Formula; Space group; System; expt.; Theory; Remark; Result
wurtzite-derived Mg2PN3; -; -; band gap = 5.0 eV (powder, diffuse reflectance); r²SCANh; -; calculated band gap 5.10 eV
AgIn3SbAsSe2; Pm; 2 + 2 superlattice; -; SOGGA; -; formation energy -0.18 eV per atom
B2 RhAl; Pm-3m; -; formation enthalpy = -212.7 kJ/mol (powder, direct synthesis calorimetry); PBEsol; -; formation energy -1.09 eV per atom
Hf2Sn; I4/mcm; -; -; r²SCAN; -; formation energy -0.33 eV per atom
Cu3Ag3Al2; Pmm2; SL with (m, n) = (1, 1); -; OFR2; doubtful: it includes the strain energy of another functional's geometry; formation energy -0.05 eV per atom
ZrTl3Cd3; R3m; SL with (m, n) = (2, 2); -; r²SCAN; -; density of states within about 0.4 eV of the Fermi level 0.397 states/eV per atom
SrCaMg2Cu4; P4/mmm; SL with (m, n) = (2, 2); -; r²SCAN; -; density of states within about 0.4 eV of the Fermi level 0.412 states/eV per atom
CoNi3Al2; Cm; -; -; OFR2; -; calculated band gap 0.00 eV
BaCo3Pb2; P6/mmm; -; -; PET-OMat-S (machine-learned potential); -; "elastic constant C44 43.96 GPa; highest zone-centre vibration of the computed cell 215.1 cm⁻¹; Poisson's ratio (Hill average) 0.238; longitudinal speed of sound in a polycrystal 3.371 km/s; transverse speed of sound in a polycrystal 1.976 km/s; elastic Debye temperature 236.2 K"
ErPS4; I41/amd; -; -; TASK; -; calculated band gap 0.00 eV
SrCuSi2; Cmcm; -; -; MACE-MPA-0 (machine-learned potential); -; highest zone-centre vibration of the computed cell 347.1 cm⁻¹
Mo3W3Ge2; R32; SL with (m, n) = (1, 1); -; r²SCAN-L; -; density of states within about 0.4 eV of the Fermi level 0.484 states/eV per atom
galena (PbS); Fm-3m; -; volume = 25.91 Å³/atom (150 K, diffraction); r²SCANh; -; volume 26.6 Å³ per atom
AuAlZn; P4/nmm; SL with (m, n) = (1, 1); -; optPBE-vdW; -; density of states within about 0.4 eV of the Fermi level 0.356 states/eV per atom
YCd3; Fm-3m; -; volume = 25.45 Å³/atom (diffraction); PBEsol; -; volume 21.9 Å³ per atom
Ge2STe; Pm; -; -; rev-vdW-DF2; -; median energy of the optical transitions 2.329 eV
KNaIn2As2; P21/m; SL with (m, n) = (2, 2); -; r²SCAN; -; calculated band gap 0.66 eV
Nb6TlIn; P-4m2; SL with (m, n) = (2, 2); -; SG4; -; calculated band gap 0.00 eV
OsMnSn4; I422; -; -; r²SCAN; -; "density of states within about 0.4 eV of the Fermi level 0.419 states/eV per atom; spin polarisation near the Fermi level -25.32 %; largest spin moment on one atom 3.223 μB"
VFe2Pt2; C2/m; -; -; MACE-MPA-0 (machine-learned potential); -; volume 13.7 Å³ per atom
YPtNiIn; P63mc; -; -; HSE06; -; density of states within about 0.4 eV of the Fermi level 0.477 states/eV per atom
Ca2MgH6; P-3m1; -; -; HSE06; doubtful; mean electron effective mass 0.45 electron masses
BaCaZn2Bi2H2; Pm; SL with (m, n) = (2, 2); -; PBEsol; -; formation energy -0.52 eV per atom
Nb6GeSb; P-4m2; SL with (m, n) = (2, 2); -; PBEsol; -; bulk modulus 189 GPa
PdAu; Pm-3m; SL with (m, n) = (1, 1); -; LDA; -; volume 15.3 Å³ per atom
Pd4CoNi; P4/nmm; -; -; r²SCAN; -; "density of states within about 0.4 eV of the Fermi level 0.943 states/eV per atom; spin polarisation near the Fermi level -70.16 %; largest spin moment on one atom 2.276 μB"
MgYAu2Zn2; P-3m1; -; -; MS-PBEl; -; density of states within about 0.4 eV of the Fermi level 0.439 states/eV per atom
BaSrFeRuO6; F-43m; SL with (m, n) = (1, 1); -; PET-OMat-S (machine-learned potential); not the ground state; "shear modulus (Hill average) 80.45 GPa; Young's modulus (Hill average) 204.2 GPa; highest zone-centre vibration of the computed cell 698.9 cm⁻¹; Poisson's ratio (Hill average) 0.269; longitudinal speed of sound in a polycrystal 6.422 km/s; transverse speed of sound in a polycrystal 3.610 km/s"
SrCuGaN; P4/nmm; -; -; HSE06; -; calculated band gap 0.00 eV
RuSiTe4; P21/c; SL with (m, n) = (1, 1); -; PBEsol; -; density of states within about 0.4 eV of the Fermi level 0.439 states/eV per atom
Ta2NbMo3; R-3m; -; -; PBEsol; -; formation energy 0.04 eV per atom
Li2AgAuP4; P1; SL with (m, n) = (1, 1); -; PBEsol; -; volume 17.1 Å³ per atom